First-principles data

| Formula | Space group | Theory | Volume [Å³ per atom] | experiment |
|---|---|---|---|---|
| ZrSnGe2O8 | C222 | MACE-MPA-0 (machine-learned potential) | 12.8 | - |
| diaspore (HAlO2) | Pnma, #62 | MACE-MPA-0+D3(BJ) (machine-learned potential) | 7.4 | volume 7.38 Å³/atom (diffraction) |
| germanium(IV) oxide (GeO2) | I4/mmm, #139 | DFT (LDA) | 12.5 | GeO2 (P42/mnm): volume 9.20 Å³/atom (diffraction) |
| maslovite (PtBiTe) | - | DFT (PBE) | 25.8 | - |
| Ti3Co3Si2Ge | P-6, #174 | DFT (PBE) | 13.2 | - |
| CuCrF4 | Cmmm, #65 | DFT (PBE) | 12.8 | - |
| cadmium(II) telluride (CdTe) | - | DFT (PBE) | 36.2 | volume 34.01 Å³/atom (diffraction) |
| CdZnO2 | P4/mmm, #123 | DFT (PBEsol) | 11.6 | - |
| magnesium monoxide (MgO) | - | DFT (PBEsol) | 9.4 | volume 9.35 Å³/atom (300 K, diffraction) |
| HfZrCN | P2_1/m, #11 | DFT (PBEsol) | 12.1 | - |
| gallium monosulfide (GaS) | R-3m, #166 | PBE+D3(BJ) | 21.8 | GaS (P63/mmc): volume 21.57 Å³/atom (diffraction) |
| LaYO3 | P3m1 | DFT (PBEsol) | 14.6 | - |
| LuBa2Cu3O6 | P4/mmm, #123 | SevenNet-0 (machine-learned potential) | 15.0 | volume 14.55 Å³/atom (diffraction) |
| titanium(IV) oxide(B) | - | vdW-DF-cx | 12.0 | TiO2 (P42/mnm): volume 10.40 Å³/atom (diffraction) |
| In3Al2GaN6 | P31m, #157 | PET-OMAD-S (machine-learned potential) | 13.1 | - |
| CoCl2 | P-3m1 | rev-vdW-DF2 | 19.8 | CoCl2 (R-3m): volume 21.09 Å³/atom (diffraction) |
| Al3As2P | Imm2, #44 | WC | 22.4 | - |
| diphosphorus trisulfide (P2S3) | C2/m, #12 | r2SCAN+D4 | 20.4 | - |
| CdHg5S6 | P31m | DFT (PBE) | 26.8 | - |
| Heusler LiIrGa2 | - | PET-OMAD-S (machine-learned potential) | 13.6 | volume 13.53 Å³/atom (diffraction) |
| MnReGe2 | P2_1, #4 | DFT (PBEsol) | 13.8 | - |
| tantalum(IV) telluride (TaTe2) | P6_3/mmc, #194 | PBE+D3(BJ) | 25.3 | TaTe2 (C2/m): volume 26.32 Å³/atom (diffraction) |
| VW2Ge2Si4 | Fmmm | PET-MAD-S 1.6 (machine-learned potential) | 13.7 | - |
| ScGaN2 | P3m1, #156 | MACE-MPA-0+D3(BJ) (machine-learned potential) | 12.7 | - |
| WO3 | Pm-3m | RPBE | 14.2 | WO3 (P21/c): volume 13.24 Å³/atom (diffraction) |
| In4Ga2As3Sb3 | C2 | DFT (LDA) | 28.5 | - |
| NiAgIn4 | I422, #97 | DFT (PBE) | 21.0 | - |
| GaScO3 | C2/m | MACE-MPA-0 (machine-learned potential) | 12.1 | - |
| C40 VSi2 | P6422 | PET-OMat-S (machine-learned potential) | 12.8 | volume 12.82 Å³/atom (diffraction) |
| GdFe3 | R-3m, #166 | PET-OMat-S (machine-learned potential) | 15.3 | volume 15.70 Å³/atom (diffraction) |
| Sn2SeS3 | R-3m, #166 | SevenNet-l3i5 (machine-learned potential) | 25.4 | - |
| WMoO6 | Amm2, #38 | DFT (LDA) | 11.9 | - |